PBEsol gives VNbTi2N4 (space group C2/m) a volume of 9.4 Å³ per atom.
MACE-MPA-0 (machine-learned potential) predicts that In4NAs3 (space group R3m) has a volume of 26.0 Å³ per atom.
SevenNet-l3i5 (machine-learned potential) predicts that HfSn3O8 (space group C2/m) has a volume of 12.7 Å³ per atom.
PET-OMAD-S (machine-learned potential) predicts that B4Sb3P (space group P-43m) has a volume of 16.0 Å³ per atom.
PET-MAD-S 1.6 (machine-learned potential) predicts that Al4Pd3Ag3La2 (space group Amm2) (-0.8% biaxial strain parallel to (100)) has a volume of 19.0 Å³ per atom.
RPBE predicts that rock-salt LaP (space group Fm-3m) (-1.2% biaxial strain parallel to (001)) has a volume of 27.9 Å³ per atom. Experiment gives unstrained LaP (Fm-3m) a volume of 27.34 Å³/atom (diffraction).
PET-MAD-S 1.6 (machine-learned potential) predicts that NiAs-type MoN (space group P63/mmc) has a volume of 10.0 Å³ per atom. As measured, MoN (P63mc) has a volume of 10.01 Å³/atom (diffraction).
PBEsol predicts that MgGeO2 (space group Amm2) (at 10 GPa) has a volume of 10.5 Å³ per atom.
PET-OMat-S (machine-learned potential) predicts that NiCoFe2 (space group P4/mmm) (+1% biaxial strain parallel to (100)) has a volume of 11.4 Å³ per atom.
PET-OMat-S (machine-learned potential) gives Mn3Sn (space group P63/mmc) (-0.8% biaxial strain in the (0001) plane) a volume of 12.9 Å³ per atom.
PET-OMAD-S (machine-learned potential) predicts that Ga3In5P3Sb5 (space group Pm) has a volume of 28.6 Å³ per atom.
LDA predicts that SnGeTe2 (space group R-3m) (+0.8% biaxial strain in the (0001) plane) has a volume of 28.2 Å³ per atom.
PET-OMat-S (machine-learned potential) gives In4YSc3N8 (space group P3m1) a volume of 15.7 Å³ per atom.
rSCAN gives AgCaGe (space group P-62m) (+1.5% biaxial strain parallel to (0001)) a volume of 21.8 Å³ per atom.
PET-MAD-S 1.6 (machine-learned potential) predicts that GaAl2P3 (space group P3m1) has a volume of 20.4 Å³ per atom.
PET-MAD-S 1.6 (machine-learned potential) gives CdHgTe2 (space group P-4m2) (+2% uniaxial strain along [100]) a volume of 35.5 Å³ per atom.
MEAM (force field) gives Ni3Pt (space group P2/m) (remark: doubtful: it relaxed to a cell whose proportions differ from the given one's by over 8%) a volume of 12.4 Å³ per atom.
LAK predicts that Heusler InNi2Ti has a volume of 14.7 Å³ per atom.
MACE-MPA-0+D3(BJ) (machine-learned potential) gives MgSn5O6 (space group Pm) a volume of 18.1 Å³ per atom.
PBE gives Pt2Fe9Ge (space group Cmmm) a volume of 12.7 Å³ per atom.
PET-OMat-S (machine-learned potential) predicts that NiNa2As2 (space group Cmcm) has a volume of 21.2 Å³ per atom.
BLYP predicts that Bi2SrO6 (space group P-31m) (-1.5% strain applied along the [0001] axis) has a volume of 17.7 Å³ per atom. In the lab, unstrained Bi2SrO6 (P-31m) shows a volume of 15.77 Å³/atom (diffraction).
PBE predicts that Sc2H3P3O9 (space group P63/m) (+0.75% biaxial strain parallel to (0001)) has a volume of 14.7 Å³ per atom. Measurements on unstrained Sc2H3P3O9 (P63/m) find a volume of 13.52 Å³/atom (293 K, diffraction).
WC predicts that MoW (space group Cmmm) (-3.6% biaxial strain parallel to (001)) has a volume of 15.1 Å³ per atom.
rev-vdW-DF2 gives MoSe2 (space group P21/m) a volume of 20.9 Å³ per atom.
PET-MAD-S 1.6 (machine-learned potential) gives cubic HfSrO3 (space group Pm-3m) (under 8 GPa) a volume of 13.3 Å³ per atom.
PBE+D3(BJ) predicts that Al2GaBN4 (space group P-6m2) (under 1 GPa) has a volume of 11.7 Å³ per atom.
r2SCAN gives Ni (initial structure: Fmmm) a volume of 10.5 Å³ per atom. When Ni (Fm-3m) is measured, the volume is 10.94 Å³/atom (diffraction).
PET-OMat-S (machine-learned potential) gives NiFe3B4 (space group Pm) (+2.4% biaxial strain parallel to (010)) a volume of 8.1 Å³ per atom.
PBEsol predicts that ZrPbO3 (space group P4mm) has a volume of 14.4 Å³ per atom. In experiments on ZrPbO3 (Pbam), the volume is 14.27 Å³/atom (100 K, diffraction).
r2SCAN+D3(BJ) predicts that BiI (space group P63/mmc) has a volume of 46.1 Å³ per atom. In experiments on BiI (C2/m), the volume is 39.78 Å³/atom (diffraction).
LDA predicts that InCu3 (space group P-3m1) (under 2 GPa) has a volume of 13.5 Å³ per atom.